Simulation summary

## C₁₄H₂₂Cl₂Cu₂N₄O₂ in P1̄, at 2 GPa
HSE06+D3(BJ) results
volume per atom: 8.4 Å^3/atom
measured: C14H22Cl2Cu2N4O2 (P-1) at ambient pressure: volume 9.98 Å³/atom (293 K, diffraction)

## Sc5PdGe4 in P4/mmm
r2SCAN meta-GGA results
volume per atom: 18.6 Å^3/atom

## Ti₂Ni₄CdGa in P4/mmm
HSEsol results
volume per atom: 12.8 Å^3/atom

## Ag3AsS3Te in R3m
r2SCAN meta-GGA results
volume per atom: 34.1 Å^3/atom

## chalcopyrite CuAlS₂, -1% biaxial strain in the (110) plane
r2SCAN meta-GGA results
volume per atom: 18.1 Å^3/atom
measured: unstrained CuAlS2 (I-42d): volume 18.38 Å³/atom (diffraction)

## La₂MnPt₃As₄ in P4̄m2, spins alternating (110) planes
r2SCAN meta-GGA results
volume per atom: 19.9 Å^3/atom

## Sr2RhH5 in I4mm
MACE-MPA-0 (machine-learned potential) results
volume per atom: 14.0 Å^3/atom

## FeNiPt₂ in P1̄
HSE06 hybrid DFT results
volume per atom: 13.9 Å^3/atom

## ZrCoCu₄ in F4̄3m
DFT (PBEsol) results
volume per atom: 12.7 Å^3/atom

## Ba₂HgAs₂ in Cmc2₁, -0.8% biaxial strain in the (001) plane
PET-OMat-S (machine-learned potential) results
volume per atom: 33.5 Å^3/atom

## Cr₄AuGeC₂ in P6̄m2
SevenNet-0 (machine-learned potential) results
volume per atom: 11.3 Å^3/atom

## hexagonal diamond Si in P6₃/mmc
DFT (PBEsol) results
volume per atom: 20.0 Å^3/atom
measured: Si (Fd-3m): volume 20.02 Å³/atom (300 K, diffraction)